Calculated properties

MgLa2Ni4Sb3 [P-4m2], neutral La vacancy, 30-atom cell, from the pure elements by TM (remark: doubtful: it includes the strain energy of another functional's geometry) => ΔE_f 4.61 eV
α-PbO2-type SnO2 [Pbcn, orthorhombic], Au_Sn, x_Au = 12.5% by hybrid DFT (HSE06) => calculated maximum gap around the Fermi energy 1.545 eV, calculated HOMO-LUMO gap 1.545 eV, cell spin magnetic moment 1 Bohr magnetons, maximum spin magnetic moment on a single atom 0.414 Bohr magnetons [expt.: SnO2 (Pbcn): band gap = 3.74 eV (film, optical transmission)]
Heusler GaCu2Sc, W_Sc, 1 out of 8 by hybrid DFT (HSE06) => density of states within about 0.4 eV of the Fermi energy 0.244 states/eV per atom
Al4CuRu3 [Pmmm, orthorhombic], Zn_Al (next to 6 Al and 8 Ru), 1 out of 16 by hybrid DFT (HSE06) => energy of substitution 1.92 eV
Nb2ReWSe8 [Cm] by r²SCAN+D3(BJ) => ρ 7.875 g/cc, avg. NN distance r_NN 2.531 Å, unit cell dimension a 11.66 Å, b 6.723 Å, c lattice constant 7.471 Å, β (conventional cell) 121.3 °
CuPd6Nb [P4/mmm, tetragonal] by r²SCAN+D3(BJ) => density of states within about 0.4 eV of the Fermi energy 0.694 states/eV per atom
CoRhSrO6 [P312, trigonal], neutral V_O, supercell size: 27 atoms, reference: pure elements by DFT (r2SCAN) => ΔE_f 1.38 eV
Sn2Si4C5Ge [P2, monoclinic], neutral C_Ge, supercell size: 48 atoms, reference: pure elements by MACE-MPA-0+D3(BJ) (machine-learned potential) => ΔE_f -0.92 eV
InMnGaF6 [P312], neutral F interstitial, 27-atom cell, from the pure elements by DFT-PBEsol => ΔE_f -2.00 eV
Sn4Zn3AgCa2 [C222, orthorhombic], Pb_Sn (site 2 of 3), 1 out of 12 by DFT (r2SCAN) => energy of substitution 0.18 eV
CdIn2SnO6 [R3], neutral Cd-on-In antisite (site 2 of 2), 30-atom cell by DFT-PBEsol => cell spin magnetic moment 1 Bohr magnetons, maximum spin magnetic moment on a single atom 0.137 Bohr magnetons
GaScO3 [R3, rhombohedral], Sn_Sc (site 1 of 2), 1 out of 8 by DFT (LDA) => cell spin magnetic moment 0.925 Bohr magnetons, maximum spin magnetic moment on a single atom 0.271 Bohr magnetons
InMg2N (11-20) [R-3m, rhombohedral], 9.6 Å thick film by hybrid DFT (HSE06) (remark: doubtful: it includes the strain energy of another functional's geometry) => specific surface energy 1.21 J m-2
Sr2Sb2O7 [Imma, orthorhombic], N_O (site 2 of 3), 1 out of 28 by DFT (r2SCAN) => cell spin magnetic moment 1 Bohr magnetons, maximum spin magnetic moment on a single atom 0.720 Bohr magnetons
VMoC2 (10-10) [P-3m1, trigonal], 5.0 Å thick film by PET-OMat-S (machine-learned potential) => specific surface energy 2.04 J m-2
Au4La [I4/mmm, tetragonal] by DFT (LDA) => density of states within about 0.4 eV of the Fermi energy 0.376 states/eV per atom